Formula  Symmetry  Functional  Volume [Å³/atom]  measured
GdCoIr₂B₂  P6₂22  r²SCAN  13  -
CsVF₆ (cesium hexafluorovanadate(V))  Cmc2₁  r²SCAN+rVV10  18  -
KSnSb  P63mc  PBE  38  volume 35.89 Å³/atom (diffraction)
PbBeGeO₄  Cm  r²SCAN  14  -
Ba₂MnAlAsO₃  P4/nmm  r²SCAN  17  -
CsLuSnS4  C2/m  r²SCAN+rVV10  30  -
Cs₄Au₃F₁₃  I4̄m2  r²SCAN  24  -
K₄CaAs₂  P4̄m2  r²SCAN  31  -